SbTeI (antimony telluroiodide) [C2/m] was studied in PBEsol, where its atomic volume equals 34 Å³/atom. Experiment gives it a volume of 34.63 Å³/atom (diffraction).

rock-salt CaSe [Fm-3m] was studied in PBEsol, at 300 K with vibrations, on the crystal relaxed again in that, where its atomic volume equals 26 Å³/atom.

CsCl-type thallium chloride was studied in revPBE, where its atomic volume equals 32 Å³/atom. In experiments on it, the volume is 29.68 Å³/atom (diffraction).

Li$_2$In$_2$SiSe$_6$ [Cc] was studied in vdW-DF-cx, where its atomic volume equals 25 Å³/atom. Experimentally, Li2In2SiSe6 (Cc) has a volume of 25.07 Å³/atom (296 K, diffraction).

half-Heusler HfNiSn [F-43m] was studied in optB88-vdW, where its atomic volume equals 19 Å³/atom. In the lab, HfNiSn (F-43m) shows a volume of 18.76 Å³/atom (diffraction).

Within PBEsol, L12-ordered Mn$_3$Ir is found to have an atomic volume of 12 Å³/atom.

Within B3LYP, AlB2-type lutetium diboride [P6/mmm] is found to have an atomic volume of 11 Å³/atom. In the lab, LuB2 (P6/mmm) shows a volume of 11.26 Å³/atom (diffraction).

lithium palladium boride (Li$_2$Pd$_3$B) [P4$_3$32] was studied in vdW-DF2, where its atomic volume equals 14 Å³/atom. As measured, it has a volume of 12.83 Å³/atom (diffraction).

LiFePO$_4$ (lithium iron phosphate) [Pnma] was studied in LAK, where its atomic volume equals 10 Å³/atom. As measured, LiFePO4 (Pnma) has a volume of 10.39 Å³/atom (293 K, diffraction).

Within LDA, Cd12Ge17B8O58 [P-4] is found to have an atomic volume of 11 Å³/atom. Experiment gives it a volume of 11.02 Å³/atom (293 K, diffraction).

Within HSE06, lanthanum gold germanide (LaAu$_2$Ge$_2$) [I4/mmm] is found to have an atomic volume of 21 Å³/atom.

Within r²SCANh, Sm4GaSbS9 [Aea2] is found to have an atomic volume of 23 Å³/atom. When it is measured, the volume is 22.52 Å³/atom (293 K, diffraction).

P$_2$Se$_5$ (phosphorus pentaselenide) [P2$_1$/c] was studied in LAK, where its atomic volume equals 30 Å³/atom. In the lab, it shows a volume of 26.97 Å³/atom (295 K, diffraction).

Within B3LYP, 8H hexagonal perovskite LiBa$_4$Ta$_3$O$_{12}$ is found to have an atomic volume of 14 Å³/atom. In the lab, it shows a volume of 13.91 Å³/atom (diffraction).

MoSi2-type OsAl$_2$ was studied in AM05, where its atomic volume equals 14 Å³/atom.

Within LDA, Heusler Pd2ZrAl [Fm-3m] is found to have an atomic volume of 16 Å³/atom.

Within SCAN, NaSmP2S6 [P21/c] is found to have an atomic volume of 22 Å³/atom. In experiments on NaSmP2S6 (P21/c), the volume is 21.80 Å³/atom (diffraction).

Within HSEsol, B20 PtAl [P2$_1$3] is found to have an atomic volume of 14 Å³/atom.

Within optB86b-vdW, GaBr$_3$ (gallium tribromide) [P2$_1$/c] is found to have an atomic volume of 32 Å³/atom. Measurements on GaBr3 (P21/c) find a volume of 32.76 Å³/atom (diffraction).

tolbachite (CuCl2) [C2/m] was studied in r2SCAN, where its atomic volume equals 23 Å³/atom. Experiment gives it a volume of 21.92 Å³/atom (diffraction).

CsBiGeS$_4$ [P2$_1$/c] was studied in rVV10, where its atomic volume equals 29 Å³/atom. Experiment gives it a volume of 28.72 Å³/atom (153 K, diffraction).

yttrium silicide (Y$_5$Si$_3$) [P6$_3$/mcm] was studied in SCAN, where its atomic volume equals 25 Å³/atom.

Cs2ZnGe3Se8 [P212121] was studied in r²SCAN+D4, where its atomic volume equals 31 Å³/atom. Experimentally, it has a volume of 30.14 Å³/atom (293 K, diffraction).

InAs (indium arsenide) was studied in optB86b-vdW, where its atomic volume equals 29 Å³/atom. In experiments on it, the volume is 27.79 Å³/atom (diffraction).